Al2PAs(11-20) surface in P-6m2, 5.5 Å thick layer by PBEsol → mean distance to the nearest neighbour 2.390 Å, distance between the film's outermost nuclei 4.778 Å, shortest distance between two atoms 2.316 Å
Nb5Co in P4/mmm by r2SCAN → density of states within about 0.4 eV of the Fermi level 1.063 states/eV per atom
LaPt4Ni in P-31m, neutral La vacancy (next to 6 Ni and 12 Pt), 36-atom cell, from the pure elements by r2SCAN+SOC (remark: doubtful: it includes the strain energy of another functional's geometry) → formation energy 6.03 eV
RuCo2CuAl4 in P4/mmm, Ni_Co center (site 1 of 2), 1 in every 8 substituted by r2SCAN → substitution energy -0.43 eV
Ti3Se4 in P63/m, Y_Ti center, 1 in every 12 substituted by PBEsol → substitution energy -0.33 eV
Cu2HgSiSe2Te2 in C2, Br_Te center, 1 in every 8 substituted by vdW-DF2 (remark: doubtful: it includes the strain energy of another functional's geometry) → substitution energy -0.65 eV
CuSnO2 in P4mm by PBEsol+DMFT → largest lasting moment of a d shell in the paramagnet 0.806 μB, largest instantaneous moment of a d shell 0.923 μB
Ru4Ni(001) surface in Immm, 19.6 Å thick layer by LDA (remark: doubtful: it includes the strain energy of another functional's geometry) → surface energy 3.24 J/m²
Sn2TiO4 in P42/mbc, Mg substituting for Sn, 1 in 8 by HSE06 → lattice constant a 8.474 Å, lattice constant c 5.948 Å, mean distance from the doped site to its 3 nearest neighbours 1.906 Å, change in volume per atom -0.944 %
SrSiAs2, (110) thin film, approximately 10 Å thick, indexed in the ordered unit cell, with Sb on the outermost As sites by WC → electron affinity 3.28 eV
Ba2NiBiO6 in I4/mmm by PBEsol+DMFT → computed band gap 0.00 eV
zincblende MgS by PBEsol → bulk modulus 58 GPa [experiment: MgS (Fm-3m): bulk modulus 78.9 GPa]
Zn2GeO4 in R-3, Bi_Ge center, 1 in every 6 substituted by OFR2 → net spin moment of the cell 1 μB, largest spin moment on one atom 0.258 μB
Ba2AgSbO6 in I4/m by r2SCAN+D4 (remark: doubtful) → hole mass (harmonic mean over directions) 2.024 m_e
GaAlAs2 in Cm, As_Ga^× center, 40-atom simulation cell, with respect to the elemental phases by LDA (remark: doubtful: it includes the strain energy of another functional's geometry) → formation energy 0.34 eV
HfSn3Se8 in P-1 by HISS → computed widest gap near the Fermi level 0.231 eV, computed gap between filled and empty levels 0.231 eV
HfAg3 in P4/nmm by r2SCAN → density of states within about 0.2 eV of the Fermi level 0.341 states/eV per atom
Co3Ni4 in I4/mmm by PET-OMat-S (machine-learned potential) → formation energy -0.01 eV per atom
Mn2CrGeN(100) surface in I4/mcm, 10.3 Å thick layer by PBEsol (remark: doubtful) → net magnetic moment 0.81 μB per atom
Pd4Ag5 in I4/mmm by PBEsol → formation energy -0.04 eV per atom
SrAuF4 in I4/mcm, neutral Au-on-Sr antisite, 24-atom cell by vdW-DF3-opt1 → density of states within about 0.4 eV of the Fermi level 0.436 states/eV per atom
L12 TaRh3 in Pm-3m, Pt substituting for Ta, 1 in 8 by r2SCAN → density of states within about 0.4 eV of the Fermi level 0.748 states/eV per atom
SrLa4Se5(110) surface in I4/mmm, 12.1 Å thick layer by BEEF-vdW → density of states within about 0.2 eV of the Fermi level 0.684 states/eV per atom
Mg4Pb4Te3SSe4 in P1 by HSE06 → volume 26.5 Å³ per atom
FeAlGe(001) surface in P4/nmm, 16.4 Å thick layer by r2SCAN+rVV10 → density of states within about 0.2 eV of the Fermi level 0.484 states/eV per atom
MgCd4HgS6 in Cm, neutral Hg-on-Cd antisite (site 2 of 4), 36-atom cell, from the pure elements by r2SCAN+SOC (remark: doubtful: it includes the strain energy of another functional's geometry) → formation energy 1.16 eV
CsSrBiBr6 in P312 by optB88-vdW (remark: doubtful: it includes the strain energy of another functional's geometry) → formation energy -1.82 eV per atom
NiCu3 in Pmmn by HSE06 → computed band gap 0.00 eV [experiment: Cu0.75Ni0.25 (alloy, Fm-3m): band gap 0 eV (metallic, no gap)]
Pd2Si in Fm-3m, As_Si center, 1 in every 8 substituted by PET-OMAD-S (machine-learned potential) → substitution energy 1.27 eV
ScAl4N5 in I-4m2, Al_i^× center, cell size N_atoms = 50 by HSE06 → computed widest gap near the Fermi level 1.696 eV, computed gap between filled and empty levels 0.709 eV, net spin moment of the cell 1 μB, largest spin moment on one atom 0.226 μB [experiment: Sc0.20Al0.80N (wurtzite, P63mc): band gap 5.4 eV (film, optical absorption)]
YGa4 in Imma, (100) surface, 4.4 Å film by r2SCAN → surface energy 0.91 J/m²
TiNb2Mo4Al in R-3m, Re_Mo center (14-fold site), 1 in every 16 substituted by HSE06 → density of states within about 0.4 eV of the Fermi level 0.727 states/eV per atom